Simulation summary

At the PBE level, RbAg2SbS4 (P3_221) shows an E_f of -0.4 eV atom⁻¹.

As measured, CsPbCl3 (Pm-3m) has a bulk modulus of 20.5 GPa (cubic perovskite, single crystal, 323 K, adiabatic, Hill average from single-crystal elastic constants, ultrasonic pulse). At the BEEF-vdW level, cubic CsPbCl3 (Pm-3m) shows a compression modulus of 22 GPa.

As measured, MnV2O4 (Fd-3m) has an ordered moment of 4.2 μB (for Mn, roughly, at 5 K, by neutron diffraction, on a powder) and an ordered moment of 1.3 μB (for V, roughly, at 5 K, by neutron diffraction, on a powder). According to r2SCAN+D4, cubic MnV2O4 has a spin magnetic moment of Mn of 3.86 μ_B and a spin magnetic moment of V of 1.51 μ_B.

Measurements on TiAu (P4/nmm) find a = 3.33 Å (TiCu type (B11), room-temperature phase). According to r2SCAN0, B11 TiAu (P4/nmm) has a cell parameter a of 3.282 Å and a cell parameter along the c axis of 6.146 Å.

Measurements on TbInO3 (P63cm) find a volume of 14.14 Å³/atom (273 K, diffraction). At the rVV10 level, hexagonal terbium indate (P6_3cm) shows a volume of 15 Å3/atom.

Experimentally, Re (P63/mmc) has a longitudinal speed of sound of 5.36 km/s (298 K), a transverse speed of sound of 2930 m/s (hcp) and a Debye temperature of 430 K (low-temperature value). At the vdW-DF2 level, hcp rhenium (P6_3/mmc) shows a longitudinal elastic wave velocity of 5.10 km s⁻¹, a transverse elastic wave velocity of 2.75 km s⁻¹ and a Debye temperature TD of 363 K.

Measurements on Mg2Sn (Fm-3m) find a refractive index of 3.94. At the r2SCAN with spin-orbit coupling level, antifluorite magnesium stannide (Fm-3m) (structure relaxed at the r²SCAN level) (remark: by independent particles and with the shift to HSE06's gap, at long wavelengths) shows an index of refraction (n) of 3.93 and a birefringence of 0.000.

As measured, GdSi (Pnma) has a saturation moment per atom of 3.65 μB (single crystal, in a saturating field, 4.2 K, pulsed-field magnetization up to 40 T). At the r2SCANh level, GdSi (Pnma) (remark: in its own antiferromagnetic order) shows a net magnetization of 0.0 μ_B/atom.